Benchmark for C5H6AgClN4O6 (P-1)

### Volume
| source | value | notes |
|---|---|---|
| r2SCAN+rVV10 | 10.4 Å³/atom | calculated |
| expt. | 11.02 Å³/atom | 295 K, diffraction |